At the DD-r2SCANH level, a neutral O interstitial in Tl2CO3 (space group C2/m) (36-atom cell) shows a computed maximum gap around the Fermi energy of 3.852 eV and a computed ε(lowest unoccupied) − ε(highest occupied) of 3.852 eV. At the HSE06 level, neutral Al_As (site 2 of 5) in GaAl5PAs5 (space group Pmm2) (24-atom cell) shows a computed maximum gap around the Fermi energy of 0.401 eV and a computed ε(lowest unoccupied) − ε(highest occupied) of 0.000 eV. In experiments on undoped KIO3 (P1), the optical gap is 4.02 eV (single crystal, 298 K, optical absorption edge). According to rSCAN, Cd_K in potassium iodate (space group R3c) (1 in 6) has a computed maximum gap around the Fermi energy of 2.799 eV and a computed ε(lowest unoccupied) − ε(highest occupied) of 0.000 eV. According to r2SCAN+D3(BJ)-ATM, neutral Va_Zn (site 3 of 3) in cadmium zinc oxide CdZn5O6 (space group C2/m) (24-atom cell) has a computed maximum gap around the Fermi energy of 1.325 eV and a computed ε(lowest unoccupied) − ε(highest occupied) of 0.000 eV. According to CAM-B3LYP, a neutral Cl vacancy in BaPbCl4 (space group P4/mmm) (24-atom cell) has a computed maximum gap around the Fermi energy of 3.762 eV, a computed ε(lowest unoccupied) − ε(highest occupied) of 2.828 eV, a net magnetic moment of the simulation cell (spin only) of 1 μB and a largest atomic spin magnetic moment of 0.131 μB. In the lab, YVO4 (I41/amd) shows a band gap of 3.5 eV (host of activated phosphor). According to GW (G0W0 from r2SCAN), zircon-type yttrium orthovanadate has a computed maximum gap around the Fermi energy of 5.331 eV and a computed ε(lowest unoccupied) − ε(highest occupied) of 5.331 eV. At the HSE06 level, the beryllium silver tin sulfide BeAg2SnS4 (space group I-42m) shows a computed maximum gap around the Fermi energy of 1.506 eV and a computed ε(lowest unoccupied) − ε(highest occupied) of 1.506 eV. In the lab, undoped ScVO4 (I41/amd) shows an optical gap of 3.49 eV (77 K, lowest band of the luminescence excitation spectrum). At the HSE06 level, In_V in scandium vanadate (space group C2/c) (1 in 4) shows a computed maximum gap around the Fermi energy of 2.347 eV, a computed ε(lowest unoccupied) − ε(highest occupied) of 2.347 eV, a net magnetic moment of the simulation cell (spin only) of 2 μB and a largest atomic spin magnetic moment of 0.728 μB. According to PBE0, neutral Zn_Hg (next to 1 S and 3 Se) in HgZn2S2Se (space group P3m1) (36-atom cell) has a computed maximum gap around the Fermi energy of 1.788 eV and a computed ε(lowest unoccupied) − ε(highest occupied) of 1.788 eV. In experiments on undoped Hf2SSe3 (alloy, P-3m1), the band gap is 1.35 eV (300 K, optical absorption edge). At the rev-vdW-DF2 level, As_S in Hf2SSe3 (space group P2/m) (1 in 4) shows a computed maximum gap around the Fermi energy of 0.276 eV and a computed ε(lowest unoccupied) − ε(highest occupied) of 0.000 eV. At the optPBE-vdW level, C_N (site 6 of 6) in barium tungsten nitride BaWN3 (space group P1) (16.7% C) shows a computed maximum gap around the Fermi energy of 0.231 eV and a computed ε(lowest unoccupied) − ε(highest occupied) of 0.000 eV. According to vdW-DF3-opt1, Al_Si (site 6 of 14) in GeSi7 (space group P1) (1 in 28) has a computed maximum gap around the Fermi energy of 0.389 eV and a computed ε(lowest unoccupied) − ε(highest occupied) of 0.000 eV. According to HSE06, the nickel oxide Ni5O8 (space group C2/m) (remark: not the ground state) has a computed maximum gap around the Fermi energy of 1.631 eV, a computed ε(lowest unoccupied) − ε(highest occupied) of 1.631 eV and a largest atomic spin magnetic moment of 1.680 μB. According to r²SCAN, neutral Va_Zn (site 2 of 4) in cadmium zinc sulfide Cd3Zn4S7 (space group Cm) (28-atom cell) (remark: doubtful: the moment doesn't fit the electron count, so bands are partly filled on this k-mesh) has a computed maximum gap around the Fermi energy of 1.931 eV and a computed ε(lowest unoccupied) − ε(highest occupied) of 0.000 eV. At the LDA level, neutral Zn_i in molybdenum zinc indium fluoride MoZnInF6 (space group P312) (27-atom cell) shows a computed maximum gap around the Fermi energy of 1.130 eV and a computed ε(lowest unoccupied) − ε(highest occupied) of 1.130 eV. At the HSE06 level, the sodium strontium rhodium fluoride NaSrRhF6 (space group P312) shows a computed maximum gap around the Fermi energy of 4.686 eV and a computed ε(lowest unoccupied) − ε(highest occupied) of 4.686 eV.